{"compound": "orthorhombic SnTeO4", "space_group": "Cmmm", "system": "at 15 GPa", "method": "PBEsol", "longest distance from Te to its first shell of neighbours [Å]": 2.128, "change in volume [%]": -7.169}
{"compound": "monoclinic Zn3CdO4", "space_group": "Pm", "method": "PBE", "theoretical smallest direct gap [eV]": 0.314, "experimental value": "Zn3CdO4 (alloy, P63mc): band gap = 2.46 eV (film, near-band-edge luminescence)"}